Calculated properties

We ran rVV10 on AlGaNP [P1, #1] and found that its volume per atom is 15.9 Å³/atom.
Experimentally, AuOCl (R-3) has a volume of 18.98 Å³/atom (diffraction). We ran rVV10 on gold oxychloride (AuOCl) [P-1, #2] and found that its volume per atom is 18.7 Å³/atom.
When NaRhF6 (sodium rhodium fluoride) [R-3, #148] (biaxially strained by -0.8% in the (0001) plane) is calculated with SevenNet-0 (machine-learned potential) (remark: doubtful: it relaxed to a cell whose proportions differ from the given one's by over 8%), the volume per atom is 15.7 Å³/atom.
When Hf3ZrN [Pm-3m] is calculated with HSE06, the volume per atom is 18.4 Å³/atom.
We ran MACE-MPA-0 (machine-learned potential) on NaIn2I3 (sodium indium iodide) [Immm, #71] and found that its volume per atom is 41.2 Å³/atom.
We ran r²SCAN on La2CuNiSb2 (lanthanum copper nickel antimonide) [P-6m2, #187] and found that its volume per atom is 24.4 Å³/atom.
We ran r²SCAN on Rb2BiSbO4 [C2, #5] (uniaxial strain ∥ [100]: +3%) and found that its volume per atom is 21.3 Å³/atom.
We ran PBEsol on CsLi2Sb [Pmmn] and found that its volume per atom is 30.8 Å³/atom.
When ordered Hf1.5Ti0.5BiP [P3m1, #156] is calculated with HSE06, the volume per atom is 20.5 Å³/atom.
When B4NPAs2 [Pm, #6] is calculated with HSE06, the volume per atom is 11.0 Å³/atom.
We ran LDA on Sc2H2IBr3 [P3m1, #156] and found that its volume per atom is 19.0 Å³/atom.
We ran PBEsol on In3AsSb2 [P63mc, #186] and found that its volume per atom is 32.5 Å³/atom.
We ran r²SCAN on YTiS (yttrium titanium sulfide) [P4/nmm, #129] and found that its volume per atom is 20.8 Å³/atom.
We ran r²SCAN on Ta3Nb5Au2 [Amm2] (at 4 GPa) and found that its volume per atom is 17.4 Å³/atom.
We ran r²SCAN on ordered In0.4Ga0.6As [Imm2, #44] and found that its volume per atom is 24.9 Å³/atom.
When Re3FeB4 (rhenium iron boride) [Pm, #6] is calculated with HSE06, the volume per atom is 9.6 Å³/atom.
We ran PBEsol on LaZnAl2Ge (lanthanum zinc aluminum germanide) [Fmm2, #42] and found that its volume per atom is 19.5 Å³/atom.
In the lab, BaSiN2 (Cmce) shows a volume of 15.09 Å³/atom (150 K, diffraction). When BaSiN2 [I-42d] is calculated with WC, the volume per atom is 14.4 Å³/atom.
We ran PBEsol on Sr2ScNbO6 (strontium scandium niobium oxide) [R-3, #148] and found that its volume per atom is 12.9 Å³/atom.
When ordered Cd0.25Hg0.75Se [I-42m, #121] is calculated with Stillinger-Weber (force field), the volume per atom is 28.0 Å³/atom.
We ran PBEsol on Ag3CeBi2 [P-3m1] and found that its volume per atom is 23.5 Å³/atom.
We ran OFR2 on MgZn5S3Se3 [P3m1, #156] and found that its volume per atom is 21.3 Å³/atom.
Experimentally, Rb2GeF6 (P63mc) has a volume of 16.35 Å³/atom (diffraction). We ran SevenNet-l3i5 (machine-learned potential) on cubic Rb2GeF6 [Fm-3m] and found that its volume per atom is 18.4 Å³/atom.
We ran AM05 on In2Al2PSbAs2 [Pm] and found that its volume per atom is 26.3 Å³/atom.